{"compound": "cubic lead titanate", "method": "GGA-PBE", "volume [Å³ per atom]": 12.5, "expt.": "PbTiO3 (P4mm): volume 12.68 Å³/atom (298 K, diffraction)"}
{"compound": "TaWSe₂Te₂", "space_group": "P3m1, #156", "system": "+1.5% (0001) biaxial strain, out-of-plane dimension fixed", "method": "PBE+D3(BJ)", "remark": "doubtful", "density of states within about 0.4 eV of the Fermi level [states/eV per atom]": 0.442}
{"compound": "indium oxide", "space_group": "Pbcn, #60", "method": "SCAN", "calculated band gap [eV]": 1.44, "expt.": "In2O3 (Ia-3): optical gap 3.75 eV (direct, undoped)"}
{"compound": "Mn2SbP2", "space_group": "P63/mmc", "method": "LDA", "remark": "doubtful: it includes the strain energy of another functional's geometry", "formation energy [eV per atom]": 0.02}
{"compound": "bismuth monochloride", "space_group": "C2/m, #12", "method": "r2SCAN+D3(BJ)", "volume [Å³ per atom]": 31.4}
{"compound": "Mg₃Sb₂P₄", "space_group": "P4̄3m, #215", "system": "under biaxial strain of +3.6% in the (001) plane", "method": "r²SCAN", "density of states within about 0.2 eV of the Fermi level [states/eV per atom]": 0.189, "mean in-plane stress, positive in tension [GPa]": 2.324}
{"compound": "hcp Ag", "space_group": "P63/mmc", "system": "+2.4% biaxial strain in the (10-10) plane", "method": "GGA-PBEsol", "density of states within about 0.2 eV of the Fermi level [states/eV per atom]": 0.287, "mean Fermi velocity [10⁵ m/s]": 13.28, "mean in-plane stress, positive in tension [GPa]": 3.252}
{"compound": "Al₂NP", "space_group": "P6̄m2, #187", "method": "PBE+D3(BJ)", "remark": "doubtful: the cell is unstable against strain in DFT", "elastic constant C11 [GPa]": 155.7, "elastic constant C12 [GPa]": 242.1, "elastic constant C13 [GPa]": 32.33, "elastic constant C33 [GPa]": 62.05, "elastic constant C44 [GPa]": 11.61}
{"compound": "zinc-blende silicon carbide", "system": "+3% [110] uniaxial strain", "method": "GFN1-xTB (tight binding)", "hole mass (harmonic mean over directions) [m_e]": 0.735, "energy relative to the unstrained cell [meV/atom]": 10.71, "uniaxial stress, positive in tension [GPa]": 10.06, "expt.": "unstrained SiC (3C, F-43m): hole mass 0.45 m_e"}
{"compound": "BaZrO₂", "space_group": "R3m, #160", "system": "-3% [0001] uniaxial strain", "method": "GGA-PBE", "volume [Å³ per atom]": 20.5}
{"compound": "ordered Ta₀.₇₅Nb₀.₂₅S₁.₇₅Se₀.₂₅", "space_group": "P3m1, #156", "method": "LDA", "remark": "doubtful", "density of states within about 0.4 eV of the Fermi level [states/eV per atom]": 0.658}
{"compound": "ordered Ge₀.₅Si₂.₅C", "space_group": "Pmm2, #25", "system": "under biaxial strain of +1% in the (001) plane", "method": "GGA-PBE", "lattice constant a [Å]": 3.523, "lattice constant b [Å]": 3.526, "lattice constant c [Å]": 9.896, "density [g/cm³]": 3.202, "mean distance to the nearest neighbour [Å]": 2.119, "shortest distance from Si to its first shell of neighbours [Å]": 2.001}